Simulation summary

crystal; symmetry; case; measured; method; remark; result
NbSiC2; P3m1; uniaxially strained by +2% along [11-20]; -; DFT-PBEsol; -; mean lateral strain ε_lat -0.505 %
ordered Ge0.5Sn2.5N4; F-43m; -; -; HSE06@PBE; -; theoretical minimum direct band gap 1.456 eV
CoAu2Cu3; P2/m; (001)-plane biaxial strain: +0.5%; -; PET-OMat-S (machine-learned potential); -; "elastic strain energy 0.502 meV/atom; half-trace of the in-plane stress tensor (compression negative) 1.147 GPa"
CuGeAl2S5; P3m1; -; -; DFT (LDA); -; DOS within ~0.2 eV of EF 0.344 states/eV per atom
SrCu2O3; Cmmm; -; -; DFT (LDA); -; wavenumber of the lowest-lying optical phonon at the Brillouin zone centre (negative if imaginary) 120.4 cm^-1
NaPt3C; P6/mmm; -; -; DFT-r2SCAN; -; V/N 14.7 A^3/atom
Zn2Hg2Se3Te; Pm; +1.2% uniaxial strain along [100]; -; DFT-PBEsol; -; "longest Te bond length in the first coordination shell 2.757 Å; mean lateral strain ε_lat -0.383 %"
HfFeGe; P-62m; (10-10)-plane biaxial strain: -2%; -; DFT-PBEsol; -; "DOS within ~0.2 eV of EF 0.554 states/eV per atom; half-trace of the in-plane stress tensor (compression negative) -6.672 GPa"
A15 Zr3Sn; Pm-3n; -; band gap = 0 eV (A15, a metal, no gap); DFT-PBE; -; theoretical energy band gap 0.00 eV
Ta2IrCo5; Amm2; -; -; MACE-MPA-0 (machine-learned potential); -; wavenumber of the lowest-lying optical phonon at the Brillouin zone centre (negative if imaginary) 84.30 cm^-1
ZrTi2; P6/mmm; (0001)-plane biaxial strain: +1.5%; -; DFT-PBE; -; "DOS within ~0.2 eV of EF 1.112 states/eV per atom; average electron speed at the Fermi level 2.252 10⁵ m/s; elastic strain energy 5.498 meV/atom; half-trace of the in-plane stress tensor (compression negative) 3.116 GPa"
Ga3AsSb2; Imm2; -; -; DFT-PBE; -; V/N 27.9 A^3/atom
ordered Si2.75Ge0.25N4; P1; uniaxial [001] strain of +2%, laterally clamped; -; DFT-r2SCAN; -; "mean NN distance 1.739 Å; d_min(N–first shell) 1.721 Å; longest N bond length in the first coordination shell 1.847 Å"
YScAlN3; P3m1; -; -; PET-OMat-S (machine-learned potential); -; stiffness matrix element C44 109.4 GPa
InScSTe2; -; 2D sheet; -; DFT-PBEsol; -; "lattice parameter a 4.034 Å; mean NN distance 2.738 Å; vertical distance between the top and bottom atoms 6.504 Å; d_min(Te–first shell) 2.807 Å; longest Te bond length in the first coordination shell 3.086 Å"
Sb2Te3; R-3m; -; highest zone-centre phonon = 165 cm⁻¹ (rhombohedral, Raman spectroscopy); PBE+D3(BJ); without LO-TO splitting; ω_max(Γ) 167 cm^-1
HgMg2S2Se; P3m1; -; -; DFT-HSE06; -; theoretical energy band gap 2.04 eV
Nb2CSn MAX phase; P63/mmc; -; -; DFT-r2SCAN; -; enthalpy of formation -0.52 eV per atom
MgZn3Te4; Pmm2; -; MgZn3Te4 (alloy, F-43m): band gap = 2.4 eV (UV-vis-NIR transmittance); DFT-PBEsol; -; theoretical energy band gap 1.19 eV
AuIn2; R3m; -; AuIn2 (Fm-3m): density = 10.3 g/cm³; DFT-PBE; -; "lattice parameter a 3.711 Å; lattice parameter c 19.00 Å; ρ 9.375 g cm⁻³; mean NN distance 2.881 Å; d_min(In–first shell) 2.881 Å; longest In bond length in the first coordination shell 2.882 Å"
Bi2RuFeO6; R3; uniaxially strained by +3% along [0001]; -; SevenNet-l3i5 (machine-learned potential); -; V/N 13.0 A^3/atom
NaBiTi2O6; C2/m; (100)-plane biaxial strain: -2%; -; DFT-r2SCAN; -; "longest Bi bond length in the first coordination shell 2.357 Å; out-of-plane strain normal to (100) 1.714 %"
CsKSnCl6; P4/nmm; -; -; MACE-MPA-0 (machine-learned potential); -; enthalpy of formation -1.62 eV per atom
ordered Cd0.5Zn0.5WO4; P2; +4.5% shear, axes [001] and [010]; -; DFT-PBEsol; -; "elastic strain energy 4.444 meV/atom; shearing stress 2.674 GPa"
TaPtSe4; C2/m; at 3 GPa; -; PBE+D3(BJ); -; V/N 20.4 A^3/atom
ordered Cd0.5Hg0.5Te; P3m1; (0001)-plane biaxial strain: +1%; -; DFT-PBEsol; -; out-of-plane strain normal to (0001) -0.751 %
KTiOSe; Pmm2; (100)-plane biaxial strain: +1.5%; -; DFT-PBEsol; -; V/N 23.6 A^3/atom
Cd6S5Se; P3m1; -; -; DFT-PBEsol; -; V/N 25.4 A^3/atom
defect chalcopyrite ZnGa2Se4; I-4; -2% biaxial strain in the (001) plane; unstrained ZnGa2Se4 (defect chalcopyrite, I-4): band gap = 2.2 eV (298 K, approximate); DFT-PBE; -; theoretical minimum direct band gap 1.548 eV
TaVC2; R-3m; -; -; PET-OMat-S (machine-learned potential); without LO-TO splitting; ω_max(Γ) 678 cm^-1
HfWAlC; P-6m2; 4 GPa; -; PET-OMat-S (machine-learned potential); -; V/N 14.5 A^3/atom
Na3BiO4; Cmmm; -; -; DFT-PBE; "doubtful: the result may have an error that comes from the set-up or the analysis; without LO-TO splitting"; ω_max(Γ) 527 cm^-1